Simulation summary

Mg2SiS4 (No. 82) by r2SCAN → mean atomic volume 22.3 A^3/atom
Ba2NiAsO6 (R-3m) by r2SCAN+U → calculated min. direct gap 2.05 eV
thallium bismuth telluride TlBiTe2 (No. 166) by r2SCAN → mean atomic volume 35.7 A^3/atom
titanium zinc nitride Ti2ZnN (No. 63) by r2SCAN → energy relative to competing phases -12 meV/atom
Cs2OsBrClF4 (No. 42) by r2SCAN+rVV10 → current spin polarization P (maximized over direction) 0.0 %, maximum altermagnetic spin splitting 0.00 eV, avg. altermagnetic splitting ΔE_avg 0.000 eV
BaCd(SO4)2 (C2/c) by HSE06 → net magnetization 0.00 μB per atom
VCl2F2 (No. 139) by r2SCAN+rVV10 → volumetric mass density 2.66 g/cm³, energy relative to competing phases 14 meV/atom, energy of cohesion 4.15 eV/atom
LiPr2OsO6 (P21/c) by r2SCAN → shear modulus μ 58 GPa, Young modulus 150 GPa
intermetallic MgZr2In7 (No. 83) by r2SCAN → ΔHf -0.24 eV/atom
strontium neodymium selenide SrNd2Se4 (No. 122) by PBE → ΔHf -1.94 eV/atom
cesium tungsten chloride CsW2Cl7 (No. 131) by r2SCAN+U → largest atom-resolved magnetic moment 1.93 μB, μ_0M_s 0.00 T, energy of the lowest non-ferromagnetic order relative to the ferromagnetic state -48.4 meV per magnetic atom
barium tantalum tungsten selenide BaTa2WSe6 (No. 182) by r2SCAN+rVV10 → ΔHf -1.14 eV/atom
rubidium sodium bismuth fluoride Rb2NaBiF6 (No. 225) by r2SCAN+rVV10 → volumetric mass density 4.84 g/cm³, energy relative to competing phases 21 meV/atom, energy of cohesion 3.94 eV/atom
sodium barium rhodium oxide NaBa2RhO6 (No. 225) by PBEsol → largest atom-resolved magnetic moment 0.60 μB, μ_0M_s 0.00 T, spin polarization ratio at the Fermi energy (absolute value) 0.0 %, energy of the lowest non-ferromagnetic order relative to the ferromagnetic state -47 meV per magnetic atom
intermetallic TcCo2Pd2 (No. 194) by r2SCAN → calculated bandgap 0.00 eV
zinc-blende AlP (F-43m) by DD-RSH-CAM → calculated bandgap 2.51 eV [expt.: band gap = 2.5 eV (4 K, excitonic edge of the indirect gap)]
rhenium cobalt silicide ReCoSi (No. 40) by r2SCAN → shear modulus μ 153 GPa, Young modulus 394 GPa
cesium iron uranium oxide CsFeUO5 (No. 164) by r2SCAN+U → volumetric mass density 5.77 g/cm³, energy relative to competing phases 72 meV/atom
NaAgAl2S4 (Pc) by HSE06 → calculated min. direct gap 3.97 eV
NaMn2AsSe (No. 156) by r2SCAN → calculated bandgap 0.42 eV
Li2Mg4NiMnO8 (No. 139) by r2SCAN+rVV10 → mean atomic volume 8.6 A^3/atom
Mn2OsP2 (P-4m2) by the learned potential PET-OMATPES, at its own relaxed structure and not DFT's → volume V from ML-potential-only geometry optimization 13.33 A^3/atom, formation energy ΔEf predicted by a machine-learned interatomic potential (MLIP) for its own relaxed structure -0.461 eV/atom, energy above the convex hull after relaxation with a machine-learned potential alone 112 meV/atom
manganese vanadium nitride MnV3N4 (No. 221) by r2SCAN (remark: the magnetic order is undecided) → largest atom-resolved magnetic moment 3.11 μB, μ_0M_s 0.00 T, spin polarization ratio at the Fermi energy (absolute value) 0.0 %, energy of the lowest non-ferromagnetic order relative to the ferromagnetic state -94 meV per magnetic atom
Ti2Fe2GeSi (No. 26) by r2SCAN → volumetric mass density 6.16 g/cm³, energy relative to competing phases 8 meV/atom, energy of cohesion 5.12 eV/atom, N(EF) 0.25 per eV per atom
lithium copper vanadium oxide LiCu2VO4 (No. 7) by r2SCAN → ΔHf -1.75 eV/atom
Al3BO6 (No. 4) by r2SCAN → calculated bandgap 6.61 eV
florenskyite (TiFeP) by PBEsol → net magnetization 0.00 μB per atom
intermetallic GdNi3Sn2 (No. 191) by r2SCAN → largest atom-resolved magnetic moment 7.20 μB, μ_0M_s 0.84 T, spin polarization ratio at the Fermi energy (absolute value) 2 %, energy of the lowest non-ferromagnetic order relative to the ferromagnetic state 6 meV per magnetic atom
Sr5TeS4 (No. 139) by r2SCAN → net magnetization 0.00 μB per atom
Rb2AgSbI6 (No. 147) by r2SCAN+rVV10 → ΔHf -0.88 eV/atom
Pb2ReTcO6 (Imma) by r2SCAN → net magnetization 0.00 μB per atom
Lu2Zr3O9 (P1) by HSE06 → calculated min. direct gap 5.85 eV